Ga3Al3N5As [Cm] by DFT (PBE) -> shortest distance from Ga to its first shell of neighbours 1.965 Å, longest distance from Ga to its first shell of neighbours 2.055 Å
CsBiF4 [R-3m], at 6 GPa by rev-vdW-DF2 -> theoretical smallest direct gap 4.591 eV
ordered GaTe0.5Se0.5 [P3m1], +0.8% uniaxial strain along [11-20] by PBE+D4 (remark: doubtful: the gap is so narrow that the bands may be crossed or inverted) -> theoretical smallest direct gap 0.140 eV [experiment: GaTe0.5Se0.5 (alloy, monoclinic, C2/m): band gap = 1.8 eV (nanostructure, photoluminescence)]
Al3PAs2 [I-4m2], on the lattice of Ga3PAs2 by DFT (PBE) (remark: doubtful) -> electron effective mass 0.34 m_e
ZrCoBi [F-43m], -1.5% uniaxial strain along [110] by DFT (PBEsol) -> density 10.37 g/cm³, mean distance to the nearest neighbour 2.635 Å, shortest distance from Bi to its first shell of neighbours 2.643 Å, longest distance from Bi to its first shell of neighbours 2.664 Å, mean transverse strain 0.463 %
PtSe2, nanosheet, +4% uniaxial strain in its plane, at right angles to a shortest lattice vector by DFT (PBEsol) -> energy relative to the unstrained cell 13.16 meV/atom, uniaxial stress, positive in tension 2.718 N/m
ordered Ta0.5Nb0.5O2 [Pmmm], +0.5% uniaxial strain along [010] by DFT (r2SCAN) -> longest distance from Nb to its first shell of neighbours 2.097 Å, mean transverse strain -0.109 %
NiAl3 [R-3m], +1.5% uniaxial strain along [0001] by WC -> density of states within about 0.2 eV of the Fermi level 0.341 states/eV per atom, mean Fermi velocity 6.607 10⁵ m/s